Computed values

* Na$_{2}$SeO$_{4}$ (Fddd, No. 70): PBE lattice parameter a 6.194 Å, b-axis lattice constant 10.35 Å, lattice parameter c 12.77 Å, density ρ 3.065 g/cm³, mean NN distance 1.873 Å, minimum first-shell distance around O 1.676 Å [experimental value: a = 6.099, b = 10.163, c = 12.59 Å (diffraction, on the paper's own axes), density 3.21 g/cm³ (290 K)]
* Ta4CN (P312), +1.6% biaxial strain in the (11-20) plane: PBEsol lattice parameter a 5.362 Å, lattice parameter c 9.982 Å, density ρ 15.26 g/cm³, mean NN distance 2.153 Å, minimum first-shell distance around Ta 2.147 Å, maximum distance from Ta to its first-shell neighbors 2.189 Å
* 8H-ZnS, ε$_{biax}$ = -4.5% in the (0001) plane: PBEsol strain along the (0001) plane normal 3.066 %
* ZrSi$_{3}$Ge$_{4}$ (P3m1, No. 156): SCAN calculated lowest direct bandgap 0.625 eV
* A15 V$_{3}$As (Pm$\bar{3}$n, No. 223), ε$_{biax}$ = +0.5% in the (110) plane: PBEsol mean atomic volume 12.9 Å³/atom
* α-CaF$_{2}$, uniaxially strained by +2% along [001]: PET-OMat-S (machine-learned potential) strain energy 2.391 meV per atom, stress along the uniaxial loading direction (positive for tension) 2.727 GPa
* BC8 Si: GFN1-xTB (tight binding) G$_{VRH}$ 42.69 GPa, VRH-averaged elastic modulus E 106.7 GPa, energy relative to the diamond cubic phase 163.9 meV per atom, ν (Hill average) 0.250, hardness (Vickers, empirical estimate) 6.447 GPa, polycrystalline longitudinal elastic wave velocity v$_{l}$ 7.444 km/s [experimental value: Si (Fd-3m): shear modulus 66.2 GPa, Poisson's ratio 0.27 (298 K), Vickers hardness 12 GPa, longitudinal speed of sound 9.04 km/s; Si (diamond, Fd-3m): Young's modulus 160 GPa]
* AlB$_{3}$N$_{2}$P$_{2}$ (P3m1, No. 156): PBEsol electron effective mass m* 0.41 mₑ
* PbSrZrSnO6 (F-43m), on the lattice of BaSrZrSnO6: r2SCAN calculated lowest direct bandgap 3.723 eV
* GaInZr2N4 (Cmmm), on the lattice of ScInZr2N4: PBEsol N(E) within ~0.2 eV of E$_{F}$ 0.256 states/eV per atom
* Ga8Se7S (P3m1): HSE06@PBE calculated lowest direct bandgap 1.534 eV
* NaZnVF6 (P42nm): PBE+U mean atomic volume 12.9 Å³/atom
* GaB2N3 (Cmcm), on the lattice of AlB2N3: rev-vdW-DF2 electron effective mass m* 0.50 mₑ
* FePtNi (P3m1, No. 156), (0001) in-plane biaxial strain of -1.5%, no out-of-plane cell relaxation: r2SCAN N(E) within ~0.2 eV of E$_{F}$ 0.751 states/eV per atom, mean carrier speed at the Fermi energy 4.503 10⁵ m/s, spin polarization near the Fermi level -58.83 %, largest local spin magnetic moment μ$_{spin}$ 3.062 μ_B
* ordered Mg$_{0.25}$Cd$_{0.25}$Zn$_{0.5}$O (Pmm2, No. 25), ε$_{biax}$ = -3% in the (100) plane: MACE-MPA-0 (machine-learned potential) mean atomic volume 12.9 Å³/atom
* AlB$_{3}$N$_{4}$ (P$\bar{6}$m2, No. 187): GW (G0W0 from PBE) calculated band gap E$_{g}$ 5.21 eV
* vacancy-ordered double perovskite Rb$_{2}$SnBr$_{6}$ (Fm$\bar{3}$m, No. 225): PBEsol mean atomic volume 33.3 Å³/atom
* NaMn$_{7}$O$_{7}$F (P3m1, No. 156), uniaxially strained by +1.6% along [0001]: r2SCAN (remark: not the ground state) largest local spin magnetic moment μ$_{spin}$ 4.531 μ_B
* ZnCo$_{2}$Se$_{4}$ (Fd$\bar{3}$m, No. 227): PBE density ρ 6.258 g/cm³, mean NN distance 2.411 Å, lattice parameter a 10.20 Å, average Co-site bond length (6 nearest neighbors) 2.399 Å
* LaLuAl2O6 (Imm2): PBEsol electron effective mass m* 0.84 mₑ
* Zr$_{5}$TiN$_{6}$ (Pmmm, No. 47): PET-OMat-S (machine-learned potential) formation energy -1.78 eV per atom
* ordered W$_{0.75}$Mo$_{0.25}$S$_{2}$ (P$\bar{6}$m2, No. 187), ε$_{biax}$ = +4.5% in the (0001) plane: PET-OMAD-S+D3(BJ) (machine-learned potential) mean atomic volume 17.7 Å³/atom
* Ta$_{3}$As$_{5}$ (Pmmm, No. 47): PBE N(E) within ~0.2 eV of E$_{F}$ 0.559 states/eV per atom
* MgSn$_{2}$O$_{5}$ (Cmcm, No. 63), uniaxially strained by +2% along [010]: PBE0@PBE calculated lowest direct bandgap 4.302 eV
* Hf$_{3}$SiNb$_{2}$N$_{6}$ (P$\bar{3}$m1, No. 164): PBEsol mean atomic volume 10.5 Å³/atom
* YGaAl4N6 (Cm): PET-MAD-S 1.6 (machine-learned potential) formation energy -1.40 eV per atom
* clausthalite (PbSe): PET-OMat-S (machine-learned potential) mean atomic volume 30.0 Å³/atom [experimental value: volume 28.71 Å³/atom (diffraction)]
* MoPtNi (Imm2, No. 44): PBE N(E) within ~0.2 eV of E$_{F}$ 0.671 states/eV per atom, mean carrier speed at the Fermi energy 4.241 10⁵ m/s
* wurtzite CdTe (P63mc), +1% uniaxial strain along [1-100]: SevenNet-0 (machine-learned potential) mean atomic volume 36.5 Å³/atom [experimental value: unstrained CdTe (F-43m): volume 34.01 Å³/atom (diffraction)]
* cubic perovskite CsSnBr$_{3}$: PBE+D3(BJ) mean atomic volume 39.6 Å³/atom
* delta-TiN: PBEsol N(E) within ~0.2 eV of E$_{F}$ 0.401 states/eV per atom, mean carrier speed at the Fermi energy 7.387 10⁵ m/s
* CoCuGa6 (P-6m2): PBEsol density ρ 7.372 g/cm³, mean NN distance 2.504 Å, lattice parameter a 4.196 Å, lattice parameter c 7.988 Å, average Co-site bond length (11 nearest neighbors) 2.628 Å